With rev-vdW-DF2, we obtain for Ge4 S4 Sn1 Te1 (space group R3m) (remark: doubtful: the gap is so narrow that the bands may be inverted) an average electron effective mass of 0.38 m_0.
With PBEsol, we obtain for Al5 As2 N2 P1 (space group Imm2) an average volume per atom of 16.3 A^3/atom.
Calculations on Ge2 Se1 Sn2 Te3 (space group Cm) with r2SCAN yield a min. Sn–1NN distance of 2.854 angstrom and a maximum distance from Sn to its first-shell neighbors of 3.347 angstrom.
With r2SCAN+rVV10, we obtain for ordered TiS0.5Se1.5 (space group Pmm2) a calculated bandgap energy of 0.00 eV.
Calculations on Co1 Ni1 Ta1 Ti1 (space group F-43m) with r2SCAN+SOC yield an electronic DOS in a window of about ±0.2 eV centered on the Fermi energy of 0.925 states/eV per atom, a largest local magnetic moment (spin contribution) of 1.632 μB and a maximum magnitude of the site-projected orbital moment of 0.065 μB.
Calculations on C3H5N3O4 (space group Cc) (pressure: 6 GPa) with rVV10 yield an average volume per atom of 7.8 A^3/atom. Experimentally, C3H5N3O4 (Cc) at ambient pressure has a volume of 9.47 Å³/atom (173 K, diffraction).
Calculations on CsCl-type AlY with optB88-vdW yield an average volume per atom of 23.5 A^3/atom.
With PBEsol, we obtain for Ni4Sn3Bi (space group Cm) a volumetric mass density of 9.646 g/cm^3, a mean nearest-neighbor separation of 2.546 angstrom, a cell length a of 7.923 angstrom, a unit cell dimension b of 10.08 angstrom, a length of lattice vector c of 3.976 angstrom and a β (conventional cell) of 119.9 degrees.
With PBE0, we obtain for BaAgN (space group C2/c) (+2.4% uniaxial strain along [010]) a calculated bandgap energy of 1.88 eV.
Calculations on Ag3 Nb1 (space group P4/nmm) (-0.5% [001] uniaxial strain) with PBEsol yield a calculated bandgap energy of 0.00 eV.
Calculations on ordered Sr0.2Ca0.8Ag (space group P4/mmm) with PBEsol yield an average volume per atom of 25.0 A^3/atom.
With MGGAC, we obtain for SrAuSe2 (space group C2/m) a calculated bandgap energy of 0.93 eV.
With r2SCAN, we obtain for Co3 Mn2 (space group R-3m) a net magnetization of 2.47 μB per atom.
Calculations on Mo1 S4 Ta1 (space group P-6m2) with r2SCAN-L yield an electronic DOS in a window of about ±0.2 eV centered on the Fermi energy of 0.412 states/eV per atom.
With r2SCAN+D3(BJ), we obtain for C4H12Br4FeP (space group F-43m) (+2% (001) biaxial strain) an average volume per atom of 15.5 A^3/atom.
Calculations on cation-ordered rock-salt Li3NbO4 with SevenNet-0 (machine-learned potential) yield a longitudinal wave speed c_L in a polycrystal of 6.296 km s⁻¹, a v_t (polycrystal) of 3.458 km s⁻¹ and a Debye temperature derived from elastic moduli of 538.1 K.
With PBEsol+DMFT, we obtain for Hf5Mn4Co (space group P4/mmm) (on the lattice of Hf5Ru4Co) a largest long-lived d-shell local moment in the paramagnetic state of 1.003 μB, a maximum short-time (τ = 0) d-shell moment of 2.151 μB and a quasiparticle mass enhancement factor m*/m_b of 1.699.
Calculations on As2 Ba1 Zn2 (space group P-3m1) (+1% (0001) biaxial strain) with HSE06+BSE yield a median optical transition energy of 2.965 eV.
Calculations on Al1 Li1 Ni1 Sc1 (space group F-43m) with BEEF-vdW yield a formation energy per atom of -0.45 eV/atom.
With r2SCAN+SOC, we obtain for defect pyrochlore PbSnO3 an average volume per atom of 15.0 A^3/atom. Experiment gives it a volume of 15.39 Å³/atom (diffraction).
Calculations on Mo1 Se4 Te2 V2 (space group P-6m2) with HSE06 yield a calculated bandgap energy of 0.00 eV.
With PBEsol+SOC, we obtain for Au3 Ca2 Co1 (space group C2/m) a net magnetization of 0.00 μB per atom.
Calculations on β-HgS (space group F-43m) (-3.6% [111] uniaxial strain) with rSCAN yield a strain energy of 6.322 meV/atom and a uniaxial stress (tension positive) of -2.032 GPa.
With optB88-vdW, we obtain for ordered BiSe1.75S0.25 (space group Cm) (remark: doubtful: the differences between the cells may be largely numerical noise or rounding) a harmonic average of the effective mass of holes over crystal directions of 0.242 m_0.
Calculations on ordered InAs0.75Sb0.25 (space group P-4m2) with r2SCAN yield an average volume per atom of 30.2 A^3/atom.
Calculations on Fe2 Mg1 O9 Sr3 (space group P-3m1) (-4.5% (0001) biaxial strain) with PBEsol+DMFT yield a calculated bandgap energy of 1.35 eV.
Calculations on Co1 In2 O6 Ti1 (space group R3) (+1.5% (0001) biaxial strain) with r2SCAN yield a calculated bandgap energy of 1.07 eV.
With MS0, we obtain for Hg3 Mg1 Se3 Te1 (space group P3m1) (-3% (11-20) biaxial strain) a calculated bandgap energy of 0.00 eV.
With PBEsol, we obtain for Sb1 Sc1 Se3 (space group Cc) an average electron effective mass of 0.36 m_0.
With r2SCANh, we obtain for Cd1 I6 K2 Sn1 (space group R3) a calculated smallest direct gap of 2.449 eV.
Calculations on C1 Fe1 Si1 (space group C2/m) (lattice parameters set to FeBSi values) with PBEsol yield an electronic DOS in a window of about ±0.2 eV centered on the Fermi energy of 0.645 states/eV per atom, a spin polarization ratio near the Fermi energy of -47.13 % and a largest local magnetic moment (spin contribution) of 0.424 μB.
With MACE-MPA-0 (machine-learned potential), we obtain for Mo1 W8 (space group I4/mmm) a bulk modulus B_0 of 361 GPa.